According to GGA-PBEsol, Ni₂TiMg (space group Fm3̄m, no. 225) (using the MgZrNi₂ cell parameters) has a magnetization M of 0.0 μB per atom.
At the r²SCAN level, TiSTe (space group P6̄m2, no. 187) (under 3 GPa pressure) shows a magnetization M of 0.0 μB per atom.
According to r2SCAN+rVV10, AlFe₃Ge₂ (space group Cmmm, no. 65) has a magnetization M of 1.0 μB per atom.
According to optB86b-vdW, NiPt (space group R3̄m, no. 166) (+0.5% biaxial strain parallel to (112̄0)) has a magnetization M of 0.5 μB per atom. Experiment gives unstrained Ni0.5Pt0.5 (alloy, Fm-3m) a saturation moment per atom of 0.22 μB (average moment per atom).
At the HSE level, GaZnTiCa (space group F4̄3m, no. 216) (using the CaScZnGa cell parameters) shows a magnetization M of 0.4 μB per atom.
At the DFT-LDA level, MgMoRuIr (space group F-43m) (on the lattice of MgTaRuIr) shows a magnetization M of 0.0 μB per atom.
According to r2SCAN+rVV10, cubic calcium ferrate(IV) has a magnetization M of 0.7 μB per atom.
According to HISS, MnFeB2 (space group Amm2) (+1.5% biaxial strain in the (001) plane) has a magnetization M of 1.4 μB per atom. When unstrained MnFeB2 (alloy, Pnma) is measured, the saturation moment per atom is 0.6816 μB (magnetometry).
According to optB86b-vdW, CoCu₃ (space group R3̄m, no. 166) has a magnetization M of 0.3 μB per atom.
According to optPBE-vdW, Co₂RhLa (space group R3̄m, no. 166) has a magnetization M of 0.5 μB per atom.
At the PBEsol+U level, EuAg3Ga (space group I4mm) shows a magnetization M of 1.5 μB per atom.
At the PBEsol+SOC level, MgCrTeO6 (space group P312) (remark: doubtful) shows a magnetization M of 0.0 μB per atom.